Computed values

ZrH2S2 in C2/m by BEEF-vdW → mean atomic volume 21.0 Å³/atom
TaTlSe3 in Pnma by DFT-PBEsol → mean atomic volume 25.0 Å³/atom
rock-salt KCl by PET-OMAD-S (machine-learned potential) → mean atomic volume 30.4 Å³/atom; vs measured: volume 31.08 Å³/atom (298 K, diffraction)
Co4ZrP2 in P42/mnm by DFT-PBEsol → mean atomic volume 11.6 Å³/atom
rock-salt SnTe by HISS → mean atomic volume 31.9 Å³/atom; vs measured: volume 31.55 Å³/atom (diffraction)
Ag4Pd4CaSr3 in Pmm2 by DFT-PBEsol → mean atomic volume 20.6 Å³/atom
Zr4NiCu in P4/mcc by DFT (r2SCAN) → mean atomic volume 18.7 Å³/atom
CoAgCu in C2/m by MACE-MPA-0 (machine-learned potential) → mean atomic volume 13.8 Å³/atom
Sr2Sn3O8 in C2/m by SevenNet-l3i5 (machine-learned potential) → mean atomic volume 15.5 Å³/atom
TiMg in P4/nmm by r2SCAN+rVV10 → mean atomic volume 19.3 Å³/atom
TaCsP2O8 in C2/m by hybrid DFT (HSE06) → mean atomic volume 17.4 Å³/atom
YZrB4 in P6/mmm by DFT-PBEsol → mean atomic volume 10.9 Å³/atom
CuRu4Zr5 in P4/mmm by DFT-PBEsol → mean atomic volume 16.9 Å³/atom
LaAuIn in Pnma by PET-OMAD-S (machine-learned potential) → mean atomic volume 24.7 Å³/atom; vs measured: LaAuIn (P-62m): volume 24.79 Å³/atom (diffraction)
SnCuRhTi in F-43m by DFT (r2SCAN) → mean atomic volume 15.3 Å³/atom
Ga2GeS in I-42d by DFT (r2SCAN) → mean atomic volume 22.2 Å³/atom
Ca3Ni2O6 in I4/mmm by DFT (r2SCAN) → mean atomic volume 11.7 Å³/atom
NbMg2N3 in C2/c by DFT (r2SCAN) → mean atomic volume 12.2 Å³/atom
ZnCd4S3Se2 in Immm by DFT-PBEsol → mean atomic volume 19.9 Å³/atom
Al4CN2S in I-42m by PET-OMat-S (machine-learned potential) → mean atomic volume 12.9 Å³/atom
Hf2PdNiSi2 in R3m by HISS → mean atomic volume 17.0 Å³/atom
AlGe2Sb in I-42d by DFT (LDA) → mean atomic volume 25.5 Å³/atom
PtBa2 in R-3m by DFT-PBEsol → mean atomic volume 42.5 Å³/atom
CuCo4Ti5 in P4/mmm by PET-OMat-S (machine-learned potential) → mean atomic volume 13.5 Å³/atom
GaIn3As2Sb2 in Pmm2 by DFT (r2SCAN) → mean atomic volume 30.2 Å³/atom
AlZr3N in Cmcm by PET-OMat-S (machine-learned potential) → mean atomic volume 17.5 Å³/atom
Hg3Zn2S2Te3 in Cm by DFT (r2SCAN) → mean atomic volume 28.8 Å³/atom
Mo3WTa2N4 in P4mm by MACE-MPA-0 (machine-learned potential) → mean atomic volume 11.7 Å³/atom
Al2BaGe2 in Fmmm by DFT-PBEsol → mean atomic volume 22.7 Å³/atom; vs measured: Al2BaGe2 (I4/mmm): volume 23.56 Å³/atom (diffraction)
InAgTi in C2/m by SevenNet-l3i5 (machine-learned potential) → mean atomic volume 19.1 Å³/atom
Sn3TaTe5SSe2 in Pm by rev-vdW-DF2 → mean atomic volume 28.9 Å³/atom
MoW2Ta3 in P4/mmm by DFT (r2SCAN) → mean atomic volume 16.8 Å³/atom